First-principles data

Formula	Space group	System	Method	Remark	Result	experiment
(111) ordered Mg0.25Cd0.75 surface	Pm-3m	10.3 Å film	DFT-PBEsol	doubtful: it includes the strain energy of another functional's geometry	γ_surf 0.60 J/m^2	-
Cu5In3O4	P2	-	SevenNet-0 (machine-learned potential)	without LO-TO splitting	highest phonon wavenumber at q = 0 (without LO–TO splitting) 668 cm⁻¹	-
Co	Fm-3m	-	DFT (LDA)	-	average DOS within approximately ±0.4 eV of the Fermi level 1.228 states/eV per atom; DOS spin polarization near EF -45.38 %; highest spin moment of any atom 1.621 μ_B	Co (cubic close-packed (fcc), nanocrystalline, Fm-3m): ordered moment = 1.8 μB (film, 21.6 nm, for Co, 300 K, SQUID magnetometry)
VTiHfN3	P3m1	-	PET-MAD-S 1.6 (machine-learned potential)	-	K0 243 GPa	-